Computed values

r²SCAN+rVV10 gives hexagonal LaLuO3 (space group P63/mmc, hexagonal) a V/N of 16 Å^3/atom.

PBE gives Cr3Si-type V3Pt (biaxial ε_∥ = +3%, (110) plane) a theoretical density of 10.03 g/cm3, a ⟨d_NN⟩ of 2.480 Å, a shortest Pt–neighbor distance in the first coordination shell of 2.659 Å, a largest Pt–ligand distance in the first coordination shell of 2.751 Å and an ε_zz (z normal to the (110) plane) of -2.488 %.

SevenNet-0 (machine-learned potential) predicts that Ta4Ti3C7 (space group Cm) (-2% biaxial strain in the (001) plane) has a strain energy of 12.41 meV atom⁻¹ and an average in-plane stress (σ_xx + σ_yy)/2 (tensile > 0) of -9.479 GPa.

PBE gives orthorhombic LiMnPO4 (space group Pnma, orthorhombic) (biaxial ε_∥ = +2.4%, (001) plane) a hole effective mass m_h* harmonically averaged over directions of 3.165 mₑ, a maximum spin magnetic moment on a single atom of 4.535 μB, a strain energy of 6.331 meV atom⁻¹ and an average in-plane stress (σ_xx + σ_yy)/2 (tensile > 0) of 4.088 GPa. Experiment gives unstrained LiMnPO4 (olivine, Pnma) an ordered moment of 4.29 μB (for Mn).

GFN1-xTB (tight binding) predicts that wurtzite GaN (space group P63mc) (remark: without LO-TO splitting) has a highest Γ-point phonon frequency of 461 1/cm. Experiment gives it a highest zone-centre phonon of 692 cm⁻¹ (300 K, inelastic x-ray scattering).

PBE predicts that Cd5SSe2Te2 (space group R3m) (on the lattice of Hg5SSe2Te2) has a ⟨d_NN⟩ of 2.712 Å and a ⟨d_NN⟩ (Cd site, 4-fold coordination) of 2.764 Å.

vdW-DF-cx gives a sheet of SnPt2S2Te3Se (+2.4% uniaxial strain along a shortest lattice vector) (remark: doubtful) a m_e* of 1.03 mₑ.

vdW-DF-cx gives monoclinic Mg3CdZn2S6 (space group Pm, monoclinic) a hole effective mass m_h* harmonically averaged over directions of 0.574 mₑ.

MACE-MPA-0 (machine-learned potential) predicts that rhombohedral Mg2CdCo3O6 (space group R3, rhombohedral) (remark: not the ground state) has a frequency of the lowest Γ-point optical mode (negative values denote imaginary frequencies) of 80.58 1/cm.

PBEsol gives Ir2PtNiSi4 (space group Amm2) (-3.6% biaxial strain in the (010) plane) a V/N of 13 Å^3/atom.

PBE predicts that tetragonal ordered TlCl0.5I0.5 (space group P4/mmm, tetragonal) has a compression modulus of 16 GPa.

SevenNet-0 (machine-learned potential) gives B20 FeSi (uniaxially strained by -0.8% along [111]) a strain energy of 0.402 meV atom⁻¹ and a uniaxial normal stress (compression negative) of -1.457 GPa.